crystal  symmetry  case  functional  remark  result  measured
rhombohedral KBa₂O₆Br  R-3, no. 148  -  r2SCAN  doubtful  directionally averaged hole effective mass (harmonic mean) 3.194 m0  -
rhombohedral RuCo₃Ni₃  R3m, no. 160  (0001) biaxial strain, ε = +2.25%  r2SCAN  -  magnetic moment per atom 1.25 μB/atom  -
rhombohedral BaIn₂SnO₆  R-3, no. 148  using the SrIn₂SnO₆ cell parameters  PBEsol  -  single-crystal elastic constant C33 154.4 GPa; single-crystal elastic constant C44 34.97 GPa; Voigt-Reuss-Hill Poisson ratio ν_VRH 0.324; polycrystalline P-wave velocity 5.503 km s⁻¹; speed of sound (shear waves, polycrystal) 2.807 km s⁻¹; Debye temperature (elastic) 375.1 K  -
SrO4  P2/m  -  PBEsol  doubtful: a missing or small moment may come from starting with too little spin, or none  near-Fermi-level density of states (DOS, window half-width ≈ 0.2 eV) 1.172 states/eV per atom  -
orthorhombic HfPtGe  Pnma, no. 62  using the WPtGe cell parameters  PBEsol  -  near-Fermi-level density of states (DOS, window half-width ≈ 0.4 eV) 0.334 states/eV per atom; shear modulus (VRH average) 100.3 GPa; Hill Young's modulus E_H 269.3 GPa; Voigt-Reuss-Hill Poisson ratio ν_VRH 0.343; polycrystalline P-wave velocity 5.050 km s⁻¹; speed of sound (shear waves, polycrystal) 2.470 km s⁻¹  -
tetragonal Cu₂InO₄  I4₁/a, no. 88  -  TASK  -  magnetic moment per atom 0.14 μB/atom  -
rhombohedral VPt₂S₆  R-3, no. 148  magnetic ordering: ferromagnetic  HISS  -  near-Fermi-level density of states (DOS, window half-width ≈ 0.4 eV) 0.349 states/eV per atom; spin polarisation of the electronic states near the Fermi level 21.14 %  -
hexagonal InGaO₃  P6₁, no. 169  -3% strain applied along the [0001] axis  HSEsol  -  calculated bandgap 3.55 eV  unstrained InGaO3 (β-Ga2O3 type, C2/m): band gap 3.3 eV (approximate)
tetragonal Ti₂MnRh₂CoAl₂  P-4m2, no. 115  -  PET-OMat-S (machine-learned potential)  -  compression modulus 180 GPa  -
cubic TlVBr₆  F-43m, no. 216  -  evGW@r2SCAN  -  calculated smallest direct gap 2.808 eV; median optical excitation energy 5.648 eV  -
tetragonal TiNb₂WCo₂  I4mm, no. 107  (001) biaxial strain, ε = +1.5%  PBEsol  -  near-Fermi-level density of states (DOS, window half-width ≈ 0.4 eV) 1.114 states/eV per atom; energy relative to the unstrained structure 7.885 meV per atom; avg. in-plane stress (+ = tension) 5.628 GPa  -
orthorhombic Ni₂CuTi₅  Imm2, no. 44  using the Ni₂CuAl₅ cell parameters  PBEsol  -  Debye temperature (elastic) 326.8 K  -
tetragonal Na₅Co₂S₄Br  I4mm, no. 107  -  PET-OMat-S (machine-learned potential)  without LO-TO splitting  highest optical phonon frequency at Γ 284 cm^-1  -
rhombohedral MgLa₂SiO₆  R-3, no. 148  -  vdW-DF-cx  -  electron effective mass m* 0.96 m0  -
tetragonal ordered In₀.₅Al₀.₅Te  I4/mcm, no. 140  -  MN12-SX  -  calculated bandgap 1.16 eV  -
tetragonal CaMgZnSi₂  I-4m2, no. 119  using the CaAgZnSi₂ cell parameters  mBEEF  -  near-Fermi-level density of states (DOS, window half-width ≈ 0.2 eV) 0.187 states/eV per atom  -
orthorhombic Pd₄NiAgSn₂  Pmmm, no. 47  -  SevenNet-0 (machine-learned potential)  -  lowest Γ-point phonon frequency excluding acoustic modes (imaginary reported as negative) 54.85 cm^-1  -
orthorhombic ZrW₂C₃  Immm, no. 71  -  PET-OMAD-S (machine-learned potential)  -  heat of formation -0.25 eV per atom  -
orthorhombic Sc₂TaVO₈  Amm2, no. 38  -  SevenNet-0 (machine-learned potential)  without LO-TO splitting  highest optical phonon frequency at Γ 887 cm^-1  -
rhombohedral Ac₂OH₄  R-3m, no. 166  -  HSE06  -  theoretical density 8.144 g cm⁻³; mean nearest-neighbour distance 2.450 Å; lattice constant a 4.067 Å; length of lattice vector c 20.24 Å; mean bond length between the O site and its 14 nearest neighbours 2.768 Å  -
hexagonal Cu₆InSn  P-6m2, no. 187  -  PBEsol  -  reflectivity at 589 nm 62.54 %; index of refraction at 589 nm 2.316; imaginary refractive index (589 nm) 3.706; index of refraction at 193 nm 1.149; imaginary refractive index (193 nm) 1.973  -
triclinic C₇H₆ClN₃O₄S₂  P1, no. 1  -  HSE06+D3  -  calculated smallest direct gap 4.626 eV  -
MnPt3  P4/mmm  +2.4% biaxial strain in the (001) plane, other dimensions held  SevenNet-0 (machine-learned potential)  -  energy relative to the unstrained structure 16.95 meV per atom; avg. in-plane stress (+ = tension) 6.694 GPa  -
chalcopyrite AgGaS2  I-42d  -1.6% biaxial strain in the (100) plane  r2SCAN  -  calculated bandgap 1.59 eV  unstrained AgGaS2 (I-42d): band gap 2.73 eV